Tl3AsS3 (R3m): theory against experiment

Lattice constant c. Experiment gives 6.99 Å (ellisite, synthetic), 6.991 Å (diffraction) and 6.989 Å (single crystal, single-crystal diffraction). Calculations give 6.975 Å with DFT (PBEsol).

Lattice constant a. Measurements give 9.57 Å (diffraction), 9.57 Å (ellisite, synthetic) and 9.571 Å (ellisite, hexagonal axes, X-ray diffraction). Calculations give 9.446 Å with DFT (PBEsol).